{"compound": "Fe3Al2Si3", "space_group": "P-1", "system": "Tl_Al center (15-fold site), 1 in every 8 substituted", "method": "HSE06", "calculated largest Eg near the Fermi energy [eV]": 0.941, "calculated electronic gap between occupied and empty levels [eV]": 0.941, "measured": "undoped Fe3Al2Si3 (P-1): band gap 0.18 eV (polycrystal, Arrhenius plot of resistivity)"}
{"compound": "Al10Ge2O19", "space_group": "Cmc21", "system": "P_O center (site 15 of 15), 1 in every 38 substituted", "method": "RS-DDH", "calculated largest Eg near the Fermi energy [eV]": 3.300, "calculated electronic gap between occupied and empty levels [eV]": 3.300, "net magnetic moment of the simulation cell (spin only) [μ_B]": 1, "maximum local spin moment [μ_B]": 0.408}
{"compound": "LaFeAl2O6", "space_group": "R3", "method": "optB88-vdW", "remark": "not the ground state; doubtful", "calculated largest Eg near the Fermi energy [eV]": 1.824}
{"compound": "wolframite-type MgMoO4", "space_group": "P2/c", "system": "Hf substituting for Mg, 1 in 4", "method": "DSH", "remark": "doubtful", "calculated largest Eg near the Fermi energy [eV]": 2.154, "measured": "undoped MgMoO4 (C2/m): band gap 4.97 eV (single crystal, optical absorption edge)"}
{"compound": "SrSnP2O8", "space_group": "P-3", "system": "neutral O vacancy (2-fold site), 36-atom cell", "method": "HSE06", "calculated largest Eg near the Fermi energy [eV]": 5.365, "calculated electronic gap between occupied and empty levels [eV]": 5.365, "measured": "undoped SrSnP2O8 (phase not stated): optical gap 3.76 eV (UV absorption edge, UV-Vis absorption)"}
{"compound": "Sr2SnO4", "space_group": "P42/ncm", "system": "Zn_Sn center, 1 in every 4 substituted", "method": "r2SCAN", "calculated largest Eg near the Fermi energy [eV]": 2.983, "calculated electronic gap between occupied and empty levels [eV]": 0.000, "measured": "undoped Sr2SnO4 (Cmce): optical gap 4.6 eV (roughly, at an unstated temperature, by optical absorption)"}
{"compound": "FrRb2Ag3As2", "space_group": "R-3m", "system": "V_Rb× center, periodic cell with 32 atoms", "method": "r2SCAN", "calculated largest Eg near the Fermi energy [eV]": 1.542, "calculated electronic gap between occupied and empty levels [eV]": 0.000}
{"compound": "α-MoO3", "space_group": "Pnma", "system": "Fe substituting for Mo, 6.25% Fe", "method": "HISS", "remark": "doubtful: the cells may differ in a second way, such as a distortion that only some of them made, so their differences needn't come from the stated change", "calculated largest Eg near the Fermi energy [eV]": 3.035, "calculated electronic gap between occupied and empty levels [eV]": 3.035, "net magnetic moment of the simulation cell (spin only) [μ_B]": 4, "maximum local spin moment [μ_B]": 3.772, "measured": "undoped MoO3 (orthorhombic layer structure, Pbnm, Pnma): band gap 3.05 eV (298 K)"}
{"compound": "TlZnCl3", "space_group": "Cc", "method": "PBEsol", "calculated largest Eg near the Fermi energy [eV]": 4.077, "calculated electronic gap between occupied and empty levels [eV]": 4.077}
{"compound": "Cd2GeAs4", "space_group": "Pnma", "method": "optPBE-vdW", "remark": "doubtful: the k-points may have missed a band edge, or a crossing of bands", "calculated largest Eg near the Fermi energy [eV]": 0.309, "calculated electronic gap between occupied and empty levels [eV]": 0.309}
{"compound": "AgInTe2", "space_group": "P-4m2", "method": "r2SCAN", "calculated largest Eg near the Fermi energy [eV]": 0.248, "calculated electronic gap between occupied and empty levels [eV]": 0.248, "measured": "AgInTe2 (I-42d): band gap 0.96 eV"}
{"compound": "Ni6V6O19Cl2", "space_group": "P1", "system": "middle impurity pair", "method": "HSE06", "remark": "doubtful", "calculated largest Eg near the Fermi energy [eV]": 2.376, "calculated electronic gap between occupied and empty levels [eV]": 2.376, "net magnetic moment of the simulation cell (spin only) [μ_B]": 12, "maximum local spin moment [μ_B]": 1.744}
{"compound": "In2Ga3AlN6", "space_group": "R3", "system": "O_N center (site 4 of 4), 1 in every 12 substituted", "method": "r2SCAN", "calculated largest Eg near the Fermi energy [eV]": 1.203, "calculated electronic gap between occupied and empty levels [eV]": 0.000}
{"compound": "BiInSb6Te12", "space_group": "P1", "method": "HSE06+D3(BJ)", "calculated largest Eg near the Fermi energy [eV]": 0.415, "calculated electronic gap between occupied and empty levels [eV]": 0.415}
{"compound": "BiGaO3", "space_group": "P-1", "system": "O_i× center, periodic cell with 30 atoms", "method": "PBEsol", "remark": "doubtful: it relaxed to a cell whose proportions differ from the given one's by over 8%", "calculated largest Eg near the Fermi energy [eV]": 1.468, "calculated electronic gap between occupied and empty levels [eV]": 1.468}
{"compound": "trigonal GeSb4Te7", "system": "Cd_Sb center (site 1 of 2), 1 in every 16 substituted", "method": "LDA", "calculated largest Eg near the Fermi energy [eV]": 0.330, "calculated electronic gap between occupied and empty levels [eV]": 0.000, "measured": "GeSb4Te7 (amorphous): optical gap 0.5 eV (film, optical transmission)"}
{"compound": "InAl3AsSb3", "space_group": "P1", "system": "P substituting for As, 1 in 4", "method": "DSH", "calculated largest Eg near the Fermi energy [eV]": 0.980, "calculated electronic gap between occupied and empty levels [eV]": 0.980}
{"compound": "Fr3TeSe", "space_group": "P3", "system": "neutral Fr vacancy (site 2 of 2), 30-atom cell", "method": "DD-r2SCANH", "calculated largest Eg near the Fermi energy [eV]": 1.785, "maximum local spin moment [μ_B]": 0.224}
{"compound": "Cd3ZnSe4", "space_group": "P-43m", "system": "In_Zn center, 1 in every 4 substituted", "method": "PBEsol", "calculated largest Eg near the Fermi energy [eV]": 0.473, "calculated electronic gap between occupied and empty levels [eV]": 0.000}
{"compound": "monoclinic AgKRbP", "space_group": "P2₁/m, No. 11", "system": "neutral K antisite on the Rb site, calculated in a cell of 32 atoms", "method": "DSH", "calculated largest Eg near the Fermi energy [eV]": 2.376, "calculated electronic gap between occupied and empty levels [eV]": 2.376}
{"compound": "InBiO4", "space_group": "P2/c", "method": "M06-2X", "remark": "doubtful", "calculated largest Eg near the Fermi energy [eV]": 4.317}
{"compound": "GeAs2Te4", "space_group": "R-3m", "system": "Ru_Ge center, 1 in every 4 substituted", "method": "HSE06", "calculated largest Eg near the Fermi energy [eV]": 0.417, "calculated electronic gap between occupied and empty levels [eV]": 0.417}
{"compound": "CaTl2O4", "space_group": "Cmcm", "system": "Ba_Ca center, 1 in every 6 substituted", "method": "mBEEF", "calculated largest Eg near the Fermi energy [eV]": 0.343, "calculated electronic gap between occupied and empty levels [eV]": 0.343}
{"compound": "PrTeCl", "space_group": "P4/nmm", "method": "HSE06", "calculated largest Eg near the Fermi energy [eV]": 1.074, "calculated electronic gap between occupied and empty levels [eV]": 1.074, "maximum local spin moment [μ_B]": 2.006}